Simulation summary

At the PBE+D3(BJ) level, HfI$_8$Ti [P2] shows a volume of 38.1 Å³ per atom. At the PBE level, Cd$_3$PbS$_4$ [R3m] shows a volume of 28.3 Å³ per atom. According to PW91, C$_2$MoTiV [R3m] (remark: doubtful: it includes the strain energy of another functional's geometry) has a formation energy of -0.56 eV per atom. At the PET-OMat-S+D3(BJ) (machine-learned potential) level, GaInN$_2$ [P3m1] (+2.4% shear strain between [0001] and [1-100]) (remark: without LO-TO splitting) shows a highest zone-center phonon of 641 cm⁻¹. According to r²SCAN, AlBIn$_2$N$_4$ [P3m1] has a theoretical smallest direct gap of 0.868 eV. At the PBE level, Ag2NiSn [F-43m] (-1.5% uniaxial strain along [001]) shows a density of states within about 0.2 eV of the Fermi level of 0.456 states/eV per atom, a mean Fermi velocity of 7.392 10⁵ m/s, an energy relative to the unstrained cell of 0.375 meV/atom and a uniaxial stress, positive in tension of -0.256 GPa. According to PBE, B2 MoW [Pm-3m] has a density of states within about 0.2 eV of the Fermi level of 0.542 states/eV per atom, a shear modulus (Hill average) of 134.1 GPa, a Young's modulus (Hill average) of 347.4 GPa, an elastic constant C11 of 491.5 GPa, an elastic constant C12 of 179.2 GPa and an elastic constant C44 of 121.1 GPa. According to PBEsol, BiCuSe$_2$ [P3m1] has a formation energy of -0.08 eV per atom. Measurements on BiCuSe2 (phase not stated) find a formation enthalpy of -105.9 kJ/mol (298 K, EMF). According to MACE-MPA-0 (machine-learned potential), S$_4$WZr [I$\bar{4}$] has a lowest optical phonon at the zone centre (negative if imaginary) of 56.55 cm⁻¹. According to PBEsol, a nanosheet of CrGe$_2$MoTe$_6$ (+2% biaxial strain in its plane) has a magnetic moment of 0.58 μB per atom. At the r²SCAN level, LiAlTaP3 [Ama2] (+1.5% shear strain between [001] and [010]) shows a theoretical band gap of 0.00 eV. At the PET-MAD-S 1.6 (machine-learned potential) level, O$_8$Ru$_2$TiW [P2/m] (+0.75% uniaxial strain along [001]) shows a volume of 10.7 Å³ per atom. At the GFN1-xTB (tight binding) level, Ga5AlN6 [Cm] shows an elastic Debye temperature of 459.0 K. According to PBEsol, β-Si3N4 [P63/m] (+1% biaxial strain in the (10-10) plane) has an electron effective mass of 0.50 electron masses. In experiments on Si3N4 (amorphous), the electron mass is 0.5 m_e (film, approximate value). At the HSE06+D3(BJ) level, a nanosheet of As$_2$Se$_3$ shows an electron affinity of 4.12 eV. At the PBE+D3(BJ) level, AlBNAs [Pmm2] shows a formation energy of -0.26 eV per atom. According to r²SCAN, fluorite HfO$_2$ (at 3 GPa) has a volume of 10.5 Å³ per atom. As measured, HfO2 (Fm-3m) at ambient pressure has a volume of 11.15 Å³/atom (diffraction). According to PW91, a nanosheet of GaS has a theoretical band gap of 2.18 eV. At the r²SCAN level, HfNbSi$_4$Ti$_2$ [Pmmm] shows a formation energy of -0.45 eV per atom. At the MACE-MPA-0+D3(BJ) (machine-learned potential) level, Br$_2$F$_2$Ti [Cmmm] (remark: without LO-TO splitting) shows a highest zone-center phonon of 353 cm⁻¹. At the GFN1-xTB (tight binding) level, Mo$_4$S$_3$Se$_5$ [Pm] (+0.5% uniaxial strain along [100]) (remark: doubtful: it relaxed to a cell whose proportions differ from the given one's by over 8%) shows a volume of 19.4 Å³ per atom. At the PBE+D3(BJ) level, S$_{10}$Sn$_4$Zr [P$\bar{3}$m1] shows a volume of 22.4 Å³ per atom. According to PBE, ilmenite-type O$_3$SnTi (remark: doubtful: it includes the strain energy of another functional's geometry) has a formation energy of -2.34 eV per atom. At the PBEsol level, Al2Cu [P-3m1] (+2% biaxial strain in the (0001) plane, other dimensions held) (remark: doubtful) shows an energy relative to the unstrained cell of 7.648 meV/atom. According to r²SCAN, Ba$_2$InO$_6$V [P4/mmm] has a density of states within about 0.2 eV of the Fermi level of 0.078 states/eV per atom. At the HSE06@PBE level, Hf$_3$N$_8$Si$_3$ [R3] (+0.75% uniaxial strain along [0001]) shows a theoretical band gap of 4.01 eV. According to PBEsol, alpha-GeTe has a bulk modulus of 41 GPa. When it is measured, the bulk modulus is 49.9 GPa. At the r2SCAN+rVV10 level, NbW3S3Se5 [Cm] (-1.5% uniaxial strain along [001]) shows a theoretical band gap of 0.00 eV. At the PBE level, AgCrS2 [R3m] shows a volume of 18.4 Å³ per atom. When AgCrS2 (R3m) is measured, the volume is 17.93 Å³/atom (4 K, diffraction). At the PBEsol0 level, CaO$_7$Sr$_2$Ti$_2$ [I4mm] shows a theoretical smallest direct gap of 4.329 eV. According to rSCAN, CrMn2GaN [P4/mmm] (remark: doubtful: it includes the strain energy of another functional's geometry) has a formation energy of -0.21 eV per atom. At the PBEsol level, RuCoIrNiSi8 [Pmm2] shows a volume of 13.8 Å³ per atom.